Calculated properties

FeCo3Ga4 (110) surface in Im-3m by r2SCAN => surface energy 1.58 J/m²
CaMn(BO3)2 in R-3 by r2SCAN => net spin moment 0.00 μB per atom
LiScCo2Sn2 in P-3m1 by r2SCAN => calculated energy gap 0.00 eV
ThCr2Si2-type LaNi2As2 by r2SCAN => net spin moment 0.00 μB per atom
GaAlTe2 in R3m by r2SCAN+rVV10 => net spin moment 0.00 μB per atom
SnGe9 in P-1 by r2SCAN+rVV10 => bulk modulus B0 69 GPa
ZnAu2GeO4 in I-42d, elements: metals by HSE06 => lowest antisite pair formation energy 2.05 eV
Cs18Br19 in P2/m by r2SCAN+rVV10 => mean atomic volume 41.5 Å^3/atom
Ba4Sr12LaAsS16 in I4/m by r2SCAN+rVV10 => shear modulus G 33 GPa, modulus of elasticity 83 GPa
MgMnTa4O12 (100) surface in Cmmm by r2SCAN => surface energy 1.02 J/m²
Bi2WO6 (bismuth tungstate) in C2/m by DD-RSH-CAM with spin-orbit coupling => calculated Eg^dir − Eg (DD-RSH-CAM) 0.18 eV
CoNiAl2 in Fm-3m by r2SCAN => site magnetic moment (max.) 1.07 μB, saturation magnetization 0.30 T, modulus of the electron spin polarization P(EF) 43 %, energetic preference for ferromagnetism over the lowest-lying alternative ordering 42 meV per magnetic atom
FeAs (iron arsenide) in P4/nmm by r2SCAN => calculated energy gap 0.00 eV; vs measured: FeAs (Pnma): band gap = 0 eV (metallic, no gap)
Al18AsN17 in I-42d by r2SCAN => shear modulus G 120 GPa, modulus of elasticity 299 GPa
Cu2O (cuprous oxide) in Fd-3m by HSE06 => calculated minimum direct band gap 2.65 eV; vs measured: Cu2O (Pn-3m): band gap = 2.2 eV (0 K)
CaCdS2 in R-3m by r2SCAN+rVV10 => crystallographic density Dx 4.21 g/cm³, energy relative to competing phases 42 meV/atom, cohesive energy 4.01 eV per atom
CaSnTeO6 in Pna21 by r2SCAN+rVV10 => crystallographic density Dx 5.75 g/cm³, energy relative to competing phases -16 meV/atom, cohesive energy 4.82 eV per atom
La32BTe23 (112) surface in I-4 by r2SCAN+rVV10 => surface energy 0.91 J/m²
RbGeBr3 (rubidium germanium bromide) in R3m by HSE06+D3 => calculated minimum direct band gap 1.20 eV, calculated Eg (with SOC) 1.11 eV, crystallographic density Dx 3.98 g/cm³, energy relative to competing phases 19 meV/atom; vs measured: RbGeBr3 (perovskite): band gap = 2.74 eV
Ba24Zr3RuO31S in P4mm by r2SCAN => net spin moment 0.00 μB per atom
RuIr2Ge7 (111) surface in I4/mmm by r2SCAN => surface energy 1.06 J/m²
SiBrCl (110) surface in Cmcm by r2SCAN+rVV10 => surface energy 0.07 J/m²
CsCd2F5·2H2O (101) surface in Immm by r2SCAN+rVV10 => surface energy 0.48 J/m²
Cd4ZnO5 in I4/m by r2SCAN+rVV10 => mean atomic volume 12.2 Å^3/atom
LiNi7Mo8O32 in C2 by r2SCAN => mean atomic volume 10.4 Å^3/atom
monoclinic cupric oxide by r2SCAN+U+rVV10 => site magnetic moment (max.) 0.64 μB, saturation magnetization 0.00 T, energetic preference for ferromagnetism over the lowest-lying alternative ordering -42 meV per magnetic atom; vs measured: ordered moment = 0.65 μB (for Cu)
NdHfSbO6 in P312 by HSE06 => E_f -2.77 eV per atom
PdRuF6 in R-3 by r2SCAN (remark: the magnetic order is undecided) => site magnetic moment (max.) 1.34 μB, saturation magnetization 0.00 T
Mg2FeTi3N6 in C2/m by r2SCAN => mean atomic volume 9.6 Å^3/atom
Ho3Cu3AlSi2 in Pnma, (101) surface by r2SCAN => surface energy 1.22 J/m²
Sr2Cu(AsO4)2 in C2/m by r2SCAN+U => E_f -2.13 eV per atom
Al2SiB2 in P63cm by r2SCAN => shear modulus G 127 GPa, modulus of elasticity 291 GPa